First-principles data

Task: estimate the PET-OMATPES (a learned potential that was trained on r2SCAN), at its own relaxed structure and not DFT's result for CaCl2-type CaBr2 (Pnnm).
Answer: ΔH_f -2.31 eV per atom
Experiment gives it a formation enthalpy of -682.8 kJ/mol.

Task: estimate the PBE0 result for Ba2CuTeO6 (C2/m).
Answer: ΔH_f -1.88 eV per atom

Q: What does revTPSS give for delafossite PdCrO2?
A: The ΔH_f is -1.38 eV per atom.

Task: estimate the r2SCAN+rVV10 result for α-SnS (Pnma).
Answer: ΔH_f -0.52 eV per atom
Measurements on SnS (Pnma) find a formation enthalpy of -100 kJ/mol (298 K).

Task: estimate the PBE result for orthorhombic CsSCN (#62).
Answer: ΔH_f -0.46 eV per atom
Experimentally, CsSCN (Pnma) has a formation enthalpy of -50 kcal/mol, or -0.542 eV/atom (298 K, thiocyanate).

Task: estimate the HSE06 result for orthorhombic LiGaO2 (#33).
Answer: ΔH_f -2.10 eV per atom

Task: estimate the HSE06 result for iseite (Mn2Mo3O8).
Answer: ΔH_f -1.99 eV per atom

Task: estimate the optB86b-vdW result for C15 TmPt2.
Answer: ΔH_f -1.12 eV per atom

Task: estimate the r2SCANh result for CsCl-type YIr.
Answer: ΔH_f -0.92 eV per atom
As measured, it has a formation enthalpy of -132 kJ/mol (powder, direct synthesis calorimetry at 1473 K).

Q: What does HSE06 give for Sr(N3)2 (Fddd)?
A: The ΔH_f is -0.09 eV per atom.
In the lab, Sr(N3)2 (Fddd) shows a formation enthalpy of 8.8 kJ/mol, or 0.013 eV/atom (298 K).

Q: What does revPBE give for chalcopyrite MnGeAs2?
A: The ΔH_f is -0.01 eV per atom.

Q: What does rev-vdW-DF2 give for CsCl-type ZrRu?
A: The ΔH_f is -0.67 eV per atom.
When it is measured, the formation enthalpy is -150 kJ/mol (calorimetry).

Q: What does PET-MAD (a learned potential that was trained on r2SCAN), at its own relaxed structure and not DFT's give for full-Heusler Ru2TiSn?
A: The ΔH_f is -0.66 eV per atom.

Q: What does PBE+D3 give for NiSO4 (Cmcm) (remark: D3 may have made this false)?
A: The ΔH_f is -1.14 eV per atom.
In the lab, it shows a formation enthalpy of -213 kcal/mol (298 K, dissociation pressure).

Q: What does vdW-DF2 give for Ti4Ni2O (Fd-3m)?
A: The ΔH_f is -1.11 eV per atom.

Task: estimate the PBEsol result for PtAs2 (Pa-3).
Answer: ΔH_f -0.55 eV per atom
Experimentally, it has a formation enthalpy of -176 kJ/mol (give or take 0.051, at 298 K, from decomposition pressures by torsion effusion).